DFT results

Compound; Symmetry; System; experiment; Functional; Remark; Result
PbHfO3; Amm2; +2.4% biaxial strain in the (100) plane; unstrained PbHfO3 (Pbam): volume 13.97 Å³/atom (diffraction); MACE-MPA-0 (machine-learned potential); -; average volume per atom 15 Å3/atom
CdZn11; Pmm2, no. 25; +0.5% equibiaxial strain in (100); -; SevenNet-0 (machine-learned potential); -; average volume per atom 16 Å3/atom
PtHg2; P4/mmm, no. 123; -1.5% uniaxial strain parallel to [110]; -; GGA-PBEsol; without LO-TO splitting; maximum zone-center phonon frequency (no LO-TO splitting) 170 1/cm
Sn5Si3; P-43m, no. 215; -; -; r²SCAN; without LO-TO splitting; maximum zone-center phonon frequency (no LO-TO splitting) 333 1/cm
SnSi7; Cm, no. 8; +3% uniaxial strain parallel to [100]; -; r²SCAN; -; "lattice constant a 15.09 Å; b lattice parameter 3.912 Å; c 6.824 Å; ρ 2.966 g/cc; average nearest-neighbour interatomic distance 2.393 Å; shortest Sn–X distance (X in the first shell) 2.515 Å"
Sr2CaMoO6; Fm-3m, no. 225; at 8 GPa; -; GLLB-SC; doubtful; directional harmonic mean hole mass ⟨1/mh*⟩⁻¹ 1.644 m0
AgAuBi2; Immm, no. 71; -; -; GGA-PBE; -; "ρ 11.29 g/cc; average nearest-neighbour interatomic distance 2.908 Å; lattice constant a 3.672 Å; b lattice parameter 4.410 Å; c 13.13 Å; avg. NN distance at the Au site (4 neighbors) 2.869 Å"
2H-SiC; P63mc; -1% biaxial strain in the (11-20) plane; unstrained SiC (2H, P63mc): band gap 3.3 eV (298 K, indirect, approximate); r²SCAN; -; computed bandgap 2.7 eV
Ga2TeS; R-3m, no. 166; -; -; GGA-PBE; -; "average DOS within approximately ±0.2 eV of the Fermi level 0.451 states/eV per atom; Fermi velocity averaged over the Fermi surface 7.999 10⁵ m/s"
PbTiO2S; Amm2; at 8 GPa; -; GGA-PBE; -; "maximum distance from Ti to its first-shell neighbors 1.800 Å; ΔV/V -8.319 %"
Zn4SeTe3; Pmm2, no. 25; -; -; GGA-PBEsol; -; formation energy from the elements -0.5 eV atom⁻¹
L12 Ni3Ge; Pm-3m; -; -; WC; -; average volume per atom 11 Å3/atom